DFT results

## Co2Ir (space group P-3m1, trigonal), -2.4% axial strain in the [0001] direction
LDA results
remark: not the ground state
density of states within about 0.2 eV of the Fermi level: 1.403 states/eV per atom
mean Fermi velocity: 3.202 10⁵ m/s
spin polarisation near the Fermi level: -12.10 %
largest spin moment on one atom: 1.277 μB
energy relative to the unstrained cell: 11.08 meV/atom
uniaxial stress, positive in tension: -12.70 GPa

## ordered InP0.5Sb0.5 (space group P3m1, trigonal)
LDA results
density of states within about 0.2 eV of the Fermi level: 0.056 states/eV per atom

## Hf2Mo3C5 (space group R-3m)
PBE results
density of states within about 0.2 eV of the Fermi level: 0.431 states/eV per atom

## K4CuCrS4 (space group I222)
PW91 results
density of states within about 0.2 eV of the Fermi level: 0.502 states/eV per atom
spin polarisation near the Fermi level: 100 %
largest spin moment on one atom: 2.731 μB

## Ir2Zr (space group Fd-3m, cubic)
PBE results
density of states within about 0.2 eV of the Fermi level: 0.957 states/eV per atom

## GaHf (space group P-6m2, hexagonal)
PBEsol results
density of states within about 0.2 eV of the Fermi level: 1.046 states/eV per atom
mean Fermi velocity: 3.988 10⁵ m/s

## NbVO4 (space group Cmmm, orthorhombic)
LDA results
density of states within about 0.2 eV of the Fermi level: 0.583 states/eV per atom
spin polarisation near the Fermi level: 71.61 %

## PdPtSi2 (space group Pmc21, orthorhombic), (001) biaxial strain, ε∥ = +3%, ε⊥ = 0
AM05 results
density of states within about 0.2 eV of the Fermi level: 0.269 states/eV per atom

## C15 MgZn2 (space group Fd-3m)
PBE results
density of states within about 0.2 eV of the Fermi level: 0.252 states/eV per atom

## rock-salt InAs
PBEsol results
density of states within about 0.2 eV of the Fermi level: 0.564 states/eV per atom
mean Fermi velocity: 8.608 10⁵ m/s

## Ni2Pt (space group Immm, orthorhombic)
PBEsol results
density of states within about 0.2 eV of the Fermi level: 1.545 states/eV per atom
mean Fermi velocity: 2.623 10⁵ m/s
spin polarisation near the Fermi level: -71.48 %
largest spin moment on one atom: 0.731 μB

## Ni3N (space group P6322)
PBE results
density of states within about 0.2 eV of the Fermi level: 0.598 states/eV per atom

## B11 CuTi, P = 5 GPa
PW91 results
density of states within about 0.2 eV of the Fermi level: 0.579 states/eV per atom
mean Fermi velocity: 3.951 10⁵ m/s

## WC-type NbN (space group P-6m2), -0.5% uniaxial strain along [0001]
LDA results
density of states within about 0.2 eV of the Fermi level: 0.126 states/eV per atom
energy relative to the unstrained cell: 0.654 meV/atom
uniaxial stress, positive in tension: -3.942 GPa

## RuPd (space group P4/mmm, tetragonal)
LDA (VWN) results
density of states within about 0.2 eV of the Fermi level: 1.476 states/eV per atom
mean Fermi velocity: 4.120 10⁵ m/s

## Al4NiRu (space group I4/mmm, tetragonal)
WC results
density of states within about 0.2 eV of the Fermi level: 0.466 states/eV per atom

## NaFeAs (space group P4/nmm), -1% biaxial strain in the (001) plane
PBE results
density of states within about 0.2 eV of the Fermi level: 0.633 states/eV per atom
largest spin moment on one atom: 1.758 μB
energy relative to the unstrained cell: 1.120 meV/atom
mean in-plane stress, positive in tension: -0.959 GPa
experimental value: unstrained NaFeAs (P4/nmm): ordered moment = 0.17 μB (for Fe)

## Pt2Si (space group P63/mmc), at 16 GPa
PBEsol results
density of states within about 0.2 eV of the Fermi level: 0.480 states/eV per atom

## Pt2Pd2GeSi3 (space group Pm), -2.4% biaxial strain in the (001) plane
r2SCAN results
density of states within about 0.2 eV of the Fermi level: 0.281 states/eV per atom

## Bi2CrS2Te2, two-dimensional structure, both in-plane lattice constants changed by +4.5%
PBEsol results
density of states within about 0.2 eV of the Fermi level: 0.535 states/eV per atom
spin polarisation near the Fermi level: 98.71 %
largest spin moment on one atom: 3.381 μB

## CsCl-type NiMn, lattice fixed to that of MnZn
r2SCAN results
density of states within about 0.2 eV of the Fermi level: 0.348 states/eV per atom
mean Fermi velocity: 6.242 10⁵ m/s
spin polarisation near the Fermi level: -6.45 %
largest spin moment on one atom: 3.981 μB

## HfZr2Ti2N5 (space group R3m), +0.75% biaxial strain in the (0001) plane
PBE results
density of states within about 0.2 eV of the Fermi level: 0.378 states/eV per atom

## ZrMoS4, two-dimensional structure
PBE results
density of states within about 0.2 eV of the Fermi level: 0.570 states/eV per atom

## NbBiLi2S6 (space group R3, rhombohedral)
PBE results
density of states within about 0.2 eV of the Fermi level: 0.625 states/eV per atom

## NbSi4C5 (space group Imm2), at 4 GPa
GFN1-xTB (tight binding) results
density of states within about 0.2 eV of the Fermi level: 0.618 states/eV per atom

## CoV2YH6 (space group Amm2, orthorhombic)
PBEsol results
density of states within about 0.2 eV of the Fermi level: 0.382 states/eV per atom
spin polarisation near the Fermi level: -12.13 %
largest spin moment on one atom: 0.968 μB

## SrSbO3 (space group Pm-3m, cubic)
LDA results
density of states within about 0.2 eV of the Fermi level: 0.146 states/eV per atom

## PtHfSe4 (space group P2/m, monoclinic), P = 8 GPa
r²SCAN+D3(BJ) results
remark: doubtful
density of states within about 0.2 eV of the Fermi level: 0.053 states/eV per atom

## NaS2 (space group P-3m1, trigonal)
vdW-DF-C09 results
density of states within about 0.2 eV of the Fermi level: 0.785 states/eV per atom
mean Fermi velocity: 3.655 10⁵ m/s

## ReTe2 (space group P63/mmc, hexagonal)
LAK results
density of states within about 0.2 eV of the Fermi level: 0.677 states/eV per atom

## Ti2Nb2CN3 (space group Pmmm), +1% biaxial strain in the (100) plane
RPBE results
remark: doubtful: the k-mesh, or the interpolation on it, may be too coarse
density of states within about 0.2 eV of the Fermi level: 0.405 states/eV per atom

## AlB2-type TaB2 (space group P6/mmm, hexagonal), +0.75% (0001) biaxial strain
PBE results
density of states within about 0.2 eV of the Fermi level: 0.340 states/eV per atom
mean Fermi velocity: 8.511 10⁵ m/s
energy relative to the unstrained cell: 1.646 meV/atom
mean in-plane stress, positive in tension: 3.983 GPa